First-principles data

Tl$_2$Ca$_3$Br$_8$ [C2/m] was studied in HSE06 hybrid DFT, where its computed bandgap energy equals 5.00 eV.
Ag18In8GaAl9O36 [P-3m1] was studied in r²SCANh, where its mean atomic volume equals 12.6 Å³ per atom.
Cs$_3$LaF$_6$ [P2$_1$/c] was studied in r2SCAN meta-GGA, where its electronic contribution to the dielectric constant from r2SCAN equals 2.14.
Within r2SCAN meta-GGA, ordered TaW$_{2.5}$Mo$_{2.5}$ [C2/m] is found to have a G of 131 GPa and a Young's modulus of 341 GPa.
The Al$_{i}$ defect in Al$_2$Si$_2$O$_7$ [C2/c] was studied in r²SCAN, against HSE06's band edges, where its E$_C$ − E$_D$ equals 1.56 eV, its acceptor level above the VBM equals 5.78 eV and its ionization energy of the deepest defect level, measured from the nearer band edge equals 2.37 eV.
Ni$_6$InTe$_2$ [I4mm] was studied in DFT-LDA, where its magnetic moment equals 0.00 μB/atom.
Within r2SCAN meta-GGA, Ba2LaCu2CoO7 [Pmmm] is found to have a bulk modulus B$_0$ of 114 GPa.
the Nb$_6$ReAu (100) surface [Pm$\bar{3}$] was studied in r2SCAN meta-GGA, where its r2SCAN-calculated energy of nondissociative adsorption of H$_2$O equals -0.93 eV.
The (11-20) surface of Sc3Si5 [P-62m] was studied in r²SCAN+rVV10, where its specific surface energy equals 1.41 J/m^2.
Within HSE06 hybrid DFT, Mg$_2$CdO$_3$ [Immm] is found to have a magnetic moment of 0.00 μB/atom.
the Cu$_8$Al$_7$NbO$_{16}$ (100) surface [R$\bar{3}$m] was studied in r2SCAN meta-GGA, where its specific surface energy equals 0.81 J/m^2.
Mn$_3$In$_2$Cl$_8$ [R$\bar{3}$m] was studied in r²SCAN+U+rVV10, where its G equals 8 GPa and its Young's modulus equals 21 GPa.
Within r2SCAN meta-GGA, zinc orthostannate (Zn$_2$SnO$_4$) [R$\bar{3}$] is found to have a bulk modulus B$_0$ of 102 GPa. In the lab, Zn2SnO4 (inverse cubic spinel, Fd-3m) shows a bulk modulus of 150 GPa (300 K, high-pressure synchrotron powder XRD).
CaIrO$_4$ [P2$_1$] was studied in r2SCAN meta-GGA, where its magnetic moment equals 0.00 μB/atom.
Within r²SCAN+rVV10, TiSnO4 [P-421m] is found to have a calculated density of 5.71 g cm⁻³, a signed distance to the hull of all other phases (positive above) of 40 meV/atom and a cohesive energy per atom of 5.92 eV/atom.
The (311) surface of TiNiZn2 [Fm-3m] (no spin) was studied in r2SCAN meta-GGA (remark: perhaps lowered by a distortion), where its specific surface energy equals 1.63 J/m^2.